First-principles data

NbTaCSi [P4/mmm]
functional: GGA-PBE
V/N: 14.2 Å³ per atom

NbCrCN [P3m1]
functional: SevenNet-l3i5 (machine-learned potential)
V/N: 10.0 Å³ per atom

Co4GeSi3 [R3], at 4 GPa
functional: SevenNet-0 (machine-learned potential)
V/N: 11.0 Å³ per atom

alpha-GeTe [R3m]
functional: GGA-PBEsol
V/N: 26.0 Å³ per atom
observed: GeTe (Fm-3m): volume 27.27 Å³/atom (diffraction)